Calculated properties

DFT-r2SCAN predicts that Na3 Se3 Ta1 Te1 (space group No. 36) has a volume of 27.8 Å³ per atom.
DFT-r2SCAN gives ordered Ga₀.₂₅Al₀.₇₅Sb₀.₂₅P₀.₂₅As₀.₅ (space group No. 44) (Imm2 order with 50% unlike pairs) a volume of 23.8 Å³ per atom.
DFT-r2SCAN predicts that Al1 Cu2 Ti1 (space group No. 225) (-2.4% biaxial strain in the (111) plane) has a volume of 12.9 Å³ per atom. In the lab, unstrained Al1 Cu2 Ti1 (Fm-3m) shows a volume of 13.66 Å³/atom (diffraction).
PET-MAD-S 1.6 (machine-learned potential) predicts that Li8Ba2Bi3Sb (space group Pm) has a volume of 25.7 Å³ per atom.
PET-OMat-S (machine-learned potential) gives Ba1 Cu1 Se3 Sn1 (space group No. 11) a volume of 28.0 Å³ per atom.
DFT-r2SCAN gives ordered In₀.₆Al₀.₄P₀.₄Sb₀.₆ (space group No. 160) a volume of 29.0 Å³ per atom.
DFT (LDA) gives O2 S1 (space group No. 136) a volume of 10.2 Å³ per atom. Experimentally, O2 S1 (Aea2) has a volume of 18.45 Å³/atom (143 K, diffraction).
DFT-PBEsol predicts that Co4 Ga2 Mn1 V1 (space group No. 166) (R-3m order with 50% unlike pairs) has a volume of 11.4 Å³ per atom.
r2SCAN+D3(BJ) predicts that P2 S6 V1 (space group No. 146) has a volume of 20.8 Å³ per atom.
PET-MAD-S 1.6 (machine-learned potential) predicts that kesterite-type Cu₂HgSnS₄ has a volume of 21.3 Å³ per atom.
DFT-PBEsol gives Mn2Co3Al (space group Cmmm) (+1% uniaxial strain along [001]) a volume of 11.1 Å³ per atom.
DFT-r2SCAN gives ordered Mg₀.₂₅Cd₀.₂₅Hg₀.₅Se (space group No. 156) (P3m1 order with 10% unlike pairs) a volume of 28.6 Å³ per atom.
rVV10 gives C10H5ClF2As2OS (space group P-1) a volume of 14.0 Å³ per atom.
HSE06+D3 predicts that C₁₆H₄Br₄N₄ (space group No. 2) has a volume of 14.2 Å³ per atom.
DFT-r2SCAN gives InGa2NAsP (space group Pm) (Pm order with 56% unlike pairs) a volume of 19.4 Å³ per atom.
MACE-MPA-0 (machine-learned potential) predicts that L12 CoPt₃ (-0.75% uniaxial strain along [110]) has a volume of 14.7 Å³ per atom. In experiments on unstrained CoPt3 (Pm-3m), the volume is 14.06 Å³/atom (diffraction).